Calculated properties

At the HSE06+D3 level, KEuPSe4 in P21/m shows a heat of formation of -1.16 eV per atom.

According to HSE06, corrected for spin-orbit coupling, D022 TaPd₃ in I4/mmm, no. 139 has a heat of formation of -0.58 eV per atom. Experimentally, it has a formation enthalpy of -144.4 kJ/mol (direct synthesis calorimetry at 1473 K).

At the DFT-r2SCAN level, aragonite (calcium carbonate) (r2SCAN+rVV10 optimized structure) shows a high-frequency relative permittivity of 2.78. Measurements on CaCO3 (R-3c) find an electronic permittivity of 2.63 (in the basal plane, infrared reflectance).

According to BLYP, Co4Nb2O9 in P-3c1 has a computed energy band gap of 0.15 eV.